HfTiO4 in P21
functional: LDA
calculated lowest direct bandgap: 2.524 eV

LiAlSn2O6 in R3, #146
functional: HSE06@PBE
calculated lowest direct bandgap: 4.395 eV

Tl3AsSe3 in R3m, #160, at 2 GPa
functional: GW (G₀W₀@PBE)
calculated lowest direct bandgap: 0.771 eV
experimental value: Tl3AsSe3 (R3m) at ambient pressure: band gap 1.3 eV

Ba2H3NO6 in P-62m, #189
functional: r2SCAN
calculated lowest direct bandgap: 3.237 eV

SbBiN2O in Cc, #9, +5.4% shear, axes [010] and [001]
functional: r2SCAN
calculated lowest direct bandgap: 0.761 eV

WO2F2 in Pmc2_1, #26, under biaxial strain of -1% in the (100) plane
functional: LDA
calculated lowest direct bandgap: 2.673 eV

GaAlO3 in Cm, #8, under biaxial strain of +2.25% in the (001) plane
functional: HSE06@PBE
calculated lowest direct bandgap: 4.794 eV
experimental value: GaAlO3 (alloy, R-3c): band gap 6.45 eV (film, XPS energy-loss onset)

ordered Hf0.5Ti0.5SiO4 in Pmmm, #47
functional: r2SCANh
calculated lowest direct bandgap: 2.858 eV